First-principles data

Formula & Symmetry & Functional & Remark & Formation energy [eV per atom] & measured \\
\hline
MnAs & Pnma & PET-OMat-S (machine-learned potential) & - & -0.29 & MnAs (P63/mmc): formation enthalpy -56.91 kJ/mol (powder) \\
hexagonal GeO2 & - & PW91 & doubtful: it includes the strain energy of another functional's geometry & -1.58 & formation enthalpy -131.7 kcal/mol (quartz type) \\